r2SCAN+rVV10 gives In₂HgTe₃Se (P3m1) a V/N of 33.1 Å3/atom. DFT-r2SCAN gives Hg3Tl4Pb (Im-3m) a V/N of 28.8 Å3/atom. DFT-r2SCAN gives CsInP (C2/m) a V/N of 31.5 Å3/atom. r2SCAN+D4 predicts that LiSe (P6₃/mmc) has a V/N of 19.2 Å3/atom. DFT-r2SCAN predicts that Sn₃ZnO₇ (Pmn2₁) has a V/N of 12.0 Å3/atom. DFT-r2SCAN gives VRuSi (P63/mmc) a V/N of 13.0 Å3/atom. DFT-r2SCAN gives W₄Gd₂O₁₅ (P2₁/c) a V/N of 16.3 Å3/atom. DFT-r2SCAN gives SrZn2N2 (P-3m1) a V/N of 13.4 Å3/atom. r2SCAN+rVV10 gives Al₂Be₂Sr₂O₇ (R3̄m) a V/N of 14.8 Å3/atom. r2SCAN+U gives Ti₄Cu₃Li₂Na₃O₁₂ (Cmcm) a V/N of 10.8 Å3/atom. DFT-r2SCAN predicts that AlCuOTe (P4/nmm) has a V/N of 15.8 Å3/atom. DFT-r2SCAN gives Os₂RuHf₃ (Cmmm) a V/N of 17.0 Å3/atom. DFT-r2SCAN gives Fe3Se (Pmmn) a V/N of 15.8 Å3/atom. DFT-r2SCAN gives Sc₃AsSe₂ (C2/c) a V/N of 20.4 Å3/atom. DFT-r2SCAN predicts that PtNiCo (Cmcm) has a V/N of 12.5 Å3/atom. r2SCAN+rVV10 predicts that BeZn₃Se₄ (P4̄3m) has a V/N of 21.0 Å3/atom. DFT-HSE06 predicts that ZnGe₂O₅ (Pmma) has a V/N of 13.1 Å3/atom. optB86b-vdW predicts that half-Heusler IrTiSb (F4̄3m) has a V/N of 19.3 Å3/atom. DFT-r2SCAN gives PtPHSe (Pc) a V/N of 18.3 Å3/atom. DFT-r2SCAN predicts that TlAgZn2As2S6 (I-42m) has a V/N of 23.2 Å3/atom. DFT-PBEsol predicts that Al₂CdMgAc (P4₂/mmc) has a V/N of 23.9 Å3/atom. r2SCAN+U gives nickel(II) dichromate (P2₁/c) a V/N of 14.8 Å3/atom. DFT-r2SCAN gives ThLa₃ (Pm3̄m) a V/N of 35.0 Å3/atom. DFT-r2SCAN gives Ti₃Po₂O₁₀ (C2/c) a V/N of 12.0 Å3/atom. r2SCAN+U gives WTi₂Fe₅O₁₂ (P1) a V/N of 10.7 Å3/atom. DFT-r2SCAN gives Ni₄LiH₅ (I4/m) a V/N of 6.3 Å3/atom. DFT-r2SCAN gives Hf₃N₄H (P4mm) a V/N of 11.1 Å3/atom. r2SCAN+rVV10 predicts that AuK₄I₃ (Cmmm) has a V/N of 41.3 Å3/atom. When Sn2Au7Rb4 (R-3m) is measured, the volume is 29.88 Å³/atom (diffraction). DFT-r2SCAN predicts that Sn₂Au₇Rb₄ (R3̄m) has a V/N of 30.4 Å3/atom. r2SCAN+U predicts that CoMg₁₅O₁₆ (R3̄m) has a V/N of 9.3 Å3/atom. r2SCAN+rVV10 gives Be₂ClF₇ (Ama2) a V/N of 13.6 Å3/atom. DFT-PBEsol predicts that Ti₃ScN₄ (Pm3̄m) has a V/N of 9.7 Å3/atom.